DFT results

BiB2AsO6 (P21) by HSE06 → high-frequency relative permittivity 2.16, min ω_opt(Γ) 38 cm^-1, highest optical phonon frequency for q → 0 including the nonanalytic term 1417 cm^-1
CsCd4As3 (P4/mmm) by r²SCAN+rVV10 → modulus of rigidity 18 GPa, Young's modulus E 47 GPa
RbVMoF6 (P-3m1) by a learned potential, which relaxed it where DFT didn't → relaxed volume (MLIP only) 16.97 Å³ per atom, formation energy (MLIP relaxation, no DFT) -2.662 eV/atom, distance to the convex hull for the structure optimised solely with a machine-learnt potential 173 meV/atom
Lu2BiO4Br (Amm2) by r²SCANh → magnetization M 0.00 μB per atom
KNaPd2H6 (Fm-3m) by HSE06 → calculated electronic band gap 0.00 eV
K2OsF6 (P-3m1) by r²SCAN+rVV10 → enthalpy of formation -2.54 eV/atom
La2Co2GeSi (P4mm) by r²SCAN → maximum local magnetic moment 1.10 μ_B, magnetic polarization J 0.00 T, unsigned degree of spin polarisation at E_F 0.0 %, energy gain of the FM state over the most stable alternative spin configuration -20 meV per magnetic atom
SrZrMoO6 (P21212) by GGA-PBE → mass density 4.81 g cm⁻³, E_hull (compound itself excluded from the hull) 68 meV/atom, cohesive energy E_c 6.44 eV/atom
Co3Ti3SbTe3 (R3m) by r²SCAN+rVV10 → calculated electronic band gap 0.33 eV
LuHfOs2 (Fm-3m), NM calculation by r²SCAN → enthalpy of formation -0.50 eV/atom
SrCaGa3Al (P3m1) by r²SCAN → mass density 4.36 g cm⁻³, E_hull (compound itself excluded from the hull) 35 meV/atom, cohesive energy E_c 3.17 eV/atom, DOS at the Fermi level 0.20 per eV per atom
Ba5Ta2O9Cl2 (P63/mmc) by r²SCAN → magnetization M 0.00 μB per atom
AgVCl3 (R-3) by r²SCAN+U → mean atomic volume 22.2 Å³ per atom
CsTiF4 (P4/nmm) by r²SCAN → calculated minimum direct energy gap 1.14 eV
RbNdTe2 (R-3m) by r²SCAN+rVV10 → mass density 5.15 g cm⁻³, E_hull (compound itself excluded from the hull) -136 meV/atom
TiFeCo4Ge2 (R-3m) by r²SCAN → magnetization M 1.00 μB per atom
MnTeO3 (Pnma), double counting: following, kelvin: 600 by PBEsol+DMFT at 600 K → percentage of magnetic-ion-derived states at the poorer edge of the DMFT gap E_g, reported as 0 if E_g is zero or set by a wide band 3 %, mean persistent Mn moment (DMFT) 4.9 μ_B
dilithium chromate (Li2CrO4) (Fd-3m) by r²SCAN+U → mean atomic volume 9.7 Å³ per atom; vs experiment: Li2CrO4 (R-3): volume = 12.68 Å³/atom (diffraction)
orthorhombic MgGeN2 (Pna21) by DD-r²SCANH with spin-orbit coupling → calculated electronic band gap 4.90 eV; vs experiment: MgGeN2 (Pna21): band gap = 4.28 eV (film, optical transmittance)
LiPdH (P4/mmm) by r²SCAN → magnetization M 0.00 μB per atom
Tl2HgSe4 (I-4) by r²SCAN+rVV10 → mass density 7.50 g cm⁻³, E_hull (compound itself excluded from the hull) 40 meV/atom, cohesive energy E_c 2.57 eV/atom
Li4CuTeO6 (C2/m) by r²SCAN → mean atomic volume 9.2 Å³ per atom
tetragonal zirconium oxide sulfide by r²SCAN → magnetization M 0.00 μB per atom
PtRh2O4 (Fmmm) by r²SCAN → mass density 8.78 g cm⁻³, E_hull (compound itself excluded from the hull) 233 meV/atom, cohesive energy E_c 4.58 eV/atom, DOS at the Fermi level 0.65 per eV per atom